When HfTe (P-3m1) (spin polarisation off) is calculated with r²SCAN+rVV10, the volume per atom is 27.6 Å3/atom.

When PbTi(BO3)2 (R-3) is calculated with HSEsol, the volume per atom is 11.1 Å3/atom.

When Sr4ScAlO6Cl2 (Pmma) is calculated with r²SCAN+rVV10, the volume per atom is 15.6 Å3/atom.

When V7S15 (P-1) is calculated with r²SCAN+rVV10, the volume per atom is 18.5 Å3/atom.

We ran r²SCAN+rVV10 on CsRb3Cd4Cl12 (Pm) and found that its volume per atom is 27.6 Å3/atom.

When Zr2TaAlC2 (P63/mmc) is calculated with DFT-r2SCAN, the volume per atom is 15.0 Å3/atom.

When CaPbBi2Mn4Al2O16 (P1) is calculated with r²SCAN+U+rVV10, the volume per atom is 12.1 Å3/atom.

We ran DFT-r2SCAN on MgCu2AlSi3AsP8 (P-4) and found that its volume per atom is 19.1 Å3/atom.

When Na2Pb2TeSe2 (R-3m) is calculated with r²SCAN+rVV10, the volume per atom is 29.0 Å3/atom.

When CsLiO (Cmce) is calculated with r²SCAN+rVV10, the volume per atom is 19.3 Å3/atom.

When Hf5TaC6 (C2/m) is calculated with DFT-r2SCAN, the volume per atom is 12.2 Å3/atom.

When LaNiB (P4/nmm) is calculated with DFT-r2SCAN, the volume per atom is 18.5 Å3/atom.

We ran DFT-r2SCAN on Sc4TaC3SBr (R3m) and found that its volume per atom is 14.8 Å3/atom.

When ScNiB4 (Pbam) is calculated with DFT-r2SCAN, the volume per atom is 8.7 Å3/atom.

We ran r²SCAN+U on Y11GaW12O48 (Cm) and found that its volume per atom is 12.6 Å3/atom.

When Nb5Ga2C4 (P63/mmc) is calculated with DFT-r2SCAN, the volume per atom is 13.3 Å3/atom.

When La7Hf (Fm-3m) is calculated with DFT (LDA), the volume per atom is 30.1 Å3/atom.

When ZnBeScAlO5 (Pc) is calculated with DFT-r2SCAN, the volume per atom is 9.9 Å3/atom.

When HfZr4N (C2/c) is calculated with DFT-PBEsol, the volume per atom is 19.3 Å3/atom.

We ran DFT-r2SCAN on LiRe2Al5 (P4/mmm) and found that its volume per atom is 14.5 Å3/atom.

We ran r²SCAN+rVV10 on Mg2Sn5Se12 (P2/m) and found that its volume per atom is 25.9 Å3/atom.

We ran DFT-PBEsol on Ti5Ta (P6/mmm) and found that its volume per atom is 16.7 Å3/atom.

We ran DFT-r2SCAN on α-molybdenum digermanide and found that its volume per atom is 15.7 Å3/atom. As measured, it has a volume of 15.65 Å³/atom (diffraction).

We ran DFT-r2SCAN on LaRu3RhAs12 (R-3) and found that its volume per atom is 18.4 Å3/atom.